Formula; Symmetry; Case; Method; Remark; Result; experiment
PbCu2O2; C2/c; -; r2SCAN; -; "lattice parameter along the a axis 8.128 angstrom; lattice parameter b 8.379 angstrom; unit-cell edge length c 6.025 angstrom; crystallographic angle β 132.58 degrees"; a = 8.223, b = 8.289, c = 6.015 Å (diffraction, on the paper's own axes)
LiNiPO4; Pnma; -; BEEF-vdW; -; average volume per atom 10.2 Å³/atom; volume 9.81 Å³/atom (diffraction)
CsSCN; Pnma; -; B3LYP; it relaxed far from the starting structure; "lattice parameter along the a axis 8.441 angstrom; lattice parameter b 7.331 angstrom; unit-cell edge length c 8.798 angstrom"; a = 7.978, b = 6.332, c = 8.332 Å (diffraction, on the paper's own axes)
NbI5; P-1; -; revPBE; it relaxed far from the starting structure; average volume per atom 84.1 Å³/atom; volume 37.95 Å³/atom (diffraction)
Ruddlesden-Popper Sr2TiO4; I4/mmm; -; LDA; the highest of several in any direction; LO(Γ) frequency 754 cm-1; -
orthorhombic YAlO3; -; -; r2SCAN; -; incompressibility 210 GPa; bulk modulus 192 GPa (GdFeO3-type perovskite, isothermal, from high-pressure compression)
orthorhombic SiSe2; Ibam; -; revPBE+D3; -; "lattice parameter along the a axis 5.699 angstrom; lattice parameter b 9.260 angstrom; unit-cell edge length c 5.790 angstrom"; a = 5.76, b = 6.03, c = 9.76 Å (diffraction, on the paper's own axes)
La2ZrS5; Pnma; -; HSE06+D3; -; "lattice parameter along the a axis 11.248 angstrom; lattice parameter b 8.153 angstrom; unit-cell edge length c 7.266 angstrom"; a = 11.478, b = 8.201, c = 7.38 Å (100 K, diffraction, on the paper's own axes)
Mg10Si3O14(OH)4; Pnn2; -; PET-OMAD, Reuss's bound at 300 K, on a structure that the potential relaxed and DFT didn't; -; incompressibility 135 GPa; Mg10Si3O14(OH)4 (superhydrous phase B, Pnnm): bulk modulus 132.2 GPa (300 K, Birch-Murnaghan fit, pressure derivative fixed at 5.8, in situ X-ray diffraction)
Pb4Ga4GeS12; P-421c; -; rVV10; -; average volume per atom 24.3 Å³/atom; volume 23.43 Å³/atom (293 K, diffraction)
orthorhombic BaI2; -; -; HSE06; -; "lattice parameter along the a axis 8.946 angstrom; lattice parameter b 5.396 angstrom; unit-cell edge length c 10.816 angstrom"; a = 8.922, b = 5.304, c = 10.695 Å (quoted from Brackett et al., on the paper's own axes)
γ-Ni2SiO4; -; -; PBE+D3; D3 may have made this false; incompressibility 220 GPa; bulk modulus 214 GPa (γ (spinel), 298 K, isothermal)
KSb5S8; Pc; -; HSE06, corrected for spin-orbit coupling; -; theoretical band-gap energy 2.28 eV; optical gap 1.82 eV (crystalline)
kalininite (ZnCr2S4); -; -; r2SCAN+D4; "the highest of several; with HSE06's ε∞"; LO(Γ) frequency 400 cm-1; -
yellow-phase CsSnI3; Pnma; on the r2SCAN+rVV10 structure; G0W0@HSE06; -; theoretical minimum vertical gap between the valence and conduction bands 3.57 eV; -
ilmenite-type MgTiO3; -; -; RPBE; -; incompressibility 147 GPa; bulk modulus 161 GPa (single crystal, high-pressure single-crystal X-ray diffraction)